Simulation summary

According to r2SCAN+rVV10, C9H15CoNO7P2 in Cc has an elastic constant C44 of 7.2 GPa, an elastic constant C55 of 18.1 GPa, an elastic constant C66 of 11.5 GPa, an elastic constant C15 of -0.2 GPa, an elastic constant C25 of -2.8 GPa and an elastic constant C35 of -5.3 GPa.
At the DFT-r2SCAN level, TaMnNi2 in P4/mmm, #123 shows a bulk modulus B_0 of 202 GPa.
Experimentally, Cr2B (I4/mcm) has a volume of 9.67 Å³/atom (diffraction). According to DFT-r2SCAN, CuAl2-type dichromium boride has a volume of 9.2 Å³ per atom.
At the r2SCAN+rVV10 level, InAl2Cl8 in C2/m, #12 shows an Al quadrupolar coupling constant C_Q (absolute value) of 6.11 MHz and a max. NQR freq. (Al) of 1.82 MHz.
At the DFT-r2SCAN level, Zr4GaC2P in P-6m2, #187 shows a σ_abs/V for a small spherical nanoparticle in water at λ = 400–700 nm of 14 μm²/μm³ and a σ_abs/V for a small spherical nanoparticle in water at λ = 700–1350 nm of 5.8 μm²/μm³.
According to DFT-r2SCAN, CaAgAs in P-62m, #189 has an average QTAIM atomic volume of Ca of 13.8 Å^3, an average QTAIM atomic volume of Ag of 21.8 Å^3 and an average QTAIM atomic volume of As of 28.6 Å^3.
At the r2SCAN+rVV10 level, CsRbOs2O8 in C2/m shows a mean Os spin moment together with the spin it induces in its surroundings of 1 μ_B.
At the DFT-r2SCAN level, CaAgGa in Pnma, #62 shows an occupation n_4d per Ag atom of 9.8, an E_F-referenced center of mass of the occupied Ag 4d partial DOS of -5.19 eV, an occupation n_4s per Ga atom of 1.6, an E_F-referenced center of mass of the occupied Ga 4s partial DOS of -6.15 eV, an occupation n_4p per Ga atom of 2.9 and an E_F-referenced center of mass of the occupied Ga 4p partial DOS of -1.92 eV.
According to DFT-r2SCAN, Ga2O(PO4) in P-1, #2 has a shear modulus of 65.9 GPa, an elastic modulus of 164 GPa, a Poisson's ratio (μ) of 0.25, a crystal density of 4.88 g cm⁻³, an inverse volume compressibility of 88.7 GPa and a universal elastic anisotropy (A_U) of 1.8.
At the DFT-r2SCAN level, Sc2Rh in I4/mcm, #140 shows an ε″ (interband, 0.5 eV) of 84, an ε″ (interband, 0.75 eV) of 40, an ε″ (interband, 1 eV) of 24, an ε″ (interband, 1.25 eV) of 23, an ε″ (interband, 1.5 eV) of 18 and an ε″ (interband, 2 eV) of 15.
At the DFT-r2SCAN level, Ba2Ge3Si in Fmmm, #69 shows an occupation n_3p per Si atom of 3.1 and an E_F-referenced center of mass of the occupied Si 3p partial DOS of -3.32 eV.
At the DFT-HSE06 level, CsCuI2Cl6 in P-1, #2 shows a largest sphere-integrated Cu moment magnitude of 0.52 μ_B and a largest sphere-integrated I moment magnitude of 0.12 μ_B.
At the DFT-r2SCAN level, Sc2Cu2Sb in P4/mbm shows an electronic density of states at the Fermi level N(E_F) of 0.34 per eV per atom.
According to DFT-r2SCAN, Y(SeO3)F in P21/c, #14 has a conduction-band effective mass 6° off the bc-plane normal of 1.0 mₑ, an electron effective mass along [010] of 1.8 mₑ and an electron effective mass at 6° from the c axis of 4.0 mₑ.
According to DFT-r2SCAN, La2Mg2In3 in Cmcm, #63 has an energy width ΔE of the hyperbolic window of 0.00 eV and an average interband dielectric loss factor ε″ over the 800–2500 nm band of 27.
According to DFT-r2SCAN, Sc2Ir3Si in R-3m, #166 has an elastic constant C11 of 385 GPa, an elastic constant C12 of 120 GPa, an elastic constant C13 of 131 GPa, an elastic constant C33 of 376 GPa, an elastic constant C44 of 61.4 GPa and an elastic constant C14 of 9.9 GPa.
According to r2SCAN+rVV10, Co2SnTa4Se12 in C2/m, #12 has an occupation n_4p per Se atom of 4.3 and an E_F-referenced center of mass of the occupied Se 4p partial DOS of -3.31 eV.
According to DFT-r2SCAN, BaCu3 in Pmmn, #59 has a bulk modulus B_0 of 50 GPa.
At the DFT-r2SCAN level, Y2WCoSi2C in Cm, #8 shows an occupation n_4d per Y atom of 2.1, an occupation n_5d per W atom of 5.1, an E_F-referenced center of mass of the occupied W 5d partial DOS of -3.00 eV, an occupation n_3d per Co atom of 7.9, an E_F-referenced center of mass of the occupied Co 3d partial DOS of -2.14 eV and an occupation n_3p per Si atom of 3.0.
According to r2SCAN+U, trirutile-type lithium hexafluoromolybdate(IV) in P42/mnm, #136 has a crystal density of 3.74 g cm⁻³.
According to DFT-r2SCAN, Ni8Al2Sb in C2/m, #12 has a plasma energy of 4.15 eV, a Fermi-surface rms average of v_F of 3.09 ×10⁵ m/s, a product of electrical resistivity ρ and carrier mean free path λ of 9.67 ×10⁻¹⁶ Ω m², a minimum plasma frequency of 3.91 eV, a largest intraband plasma frequency of 4.47 eV and a ρλ product along the best axis of 8.61 ×10⁻¹⁶ Ω m².
At the DFT-r2SCAN level, Cu3VSe2S2 in Cmm2, #35 shows an elastic constant C44 of 20.8 GPa, an elastic constant C55 of 20.6 GPa and an elastic constant C66 of 34.6 GPa.
According to r2SCAN+SOC, Rb3AgS2 in R-3c, #167 has a magnitude of the valence-band spin splitting of 0.00 meV, a valence-band spin-splitting strength α_v of 0.00 eV Å, a conduction-band spin splitting of 0.00 meV and a conduction-band spin-splitting coefficient α of 0.00 eV Å.
According to r2SCAN+rVV10, C12H6N18ORb2 in C2/c, #15 has an effective mass of holes in the b direction of 9.7 mₑ.